DFT results

Ti2NbMoCu2 (Pmma) by DFT-r2SCAN -> average volume per atom 14.9 Å³ per atom
LaCu2P2 (P4/nmm, No. 129) by DFT-r2SCAN -> density 6.49 g/cc, E_compound − E_competing phases 24 meV/atom, cohesive energy per atom 4.52 eV per atom, density of states at the Fermi energy 0.18 per eV per atom
InSI (P21/c), interstitial H by the study of a defect (r²SCAN+rVV10, against HSE06's band edges) -> defect formation energy for a midgap Fermi level, minimized over the allowed atomic chemical potentials 0.98 eV
Rb2ScInO4 (Pm) by DFT-r2SCAN -> shallow-donor binding energy in the hydrogenic effective-mass approximation 38.09 meV, donor Bohr radius 13.6 Å, static relative permittivity ε_r screening a point charge 13.8
braggite PdPt3S4 by r²SCAN+rVV10 -> density 10.02 g/cc, E_compound − E_competing phases 6 meV/atom, cohesive energy per atom 4.89 eV per atom
Ca2Pd6B (P4/mmm, No. 123), interstitial hydrogen atom (H_i) by DFT-r2SCAN -> E_b of one added H atom 0.30 eV, volume change on inserting one H atom 2.5 Å³, ΔM_tot of the cell on adding one H atom 0.00 μB
rock salt potassium bromide by r²SCAN+rVV10 -> E_form -1.98 eV per atom; vs expt.: formation enthalpy -393.9 kJ/mol (compiled standard enthalpy)
Sr3AlO4F (I4/mcm, No. 140) by PBEsol, at the ground state's structure -> estimated depth of the Ce³⁺ 5d level below the conduction band edge 0.86 eV
CoPt4CuAl2 (Amm2, No. 38), interstitial hydrogen atom (H_i) by DFT-r2SCAN -> E_b of one added H atom -0.85 eV, volume change on inserting one H atom 2.9 Å³, ΔM_tot of the cell on adding one H atom -0.23 μB
BiSb3Se6 (Pmc2_1, No. 26) by r²SCAN+rVV10 -> average volume per atom 27.9 Å³ per atom
PbGeS2 (P-1, No. 2) by r²SCAN+rVV10 -> E_compound − E_competing phases 50 meV/atom
TaBO4 (I41/amd), gap: HSE06, wavelength: 589, thickness: 500 by r²SCAN with independent particles and HSE06's gap, at 589 nm -> refractive index at 589 nm (for photon energies below the direct gap) 2.13, refractive-index anisotropy Δn at 589 nm (when below the direct energy gap) 0.059
Cs2SnO2 (Pnma) by r²SCAN+rVV10 -> E_form -1.58 eV per atom
strontium-intercalated graphite (SrC6) by r²SCAN+rVV10 -> density 3.35 g/cc, cohesive energy per atom 6.98 eV per atom, density of states at the Fermi energy 0.22 per eV per atom
BaTh2Si6 (P6/mmm, No. 191), (10-13) surface plane by r²SCAN+rVV10 -> surface energy 0.90 J/m²
RbSrPd4 (F-43m), (111) surface, another cut by DFT-r2SCAN -> surface energy 0.80 J/m²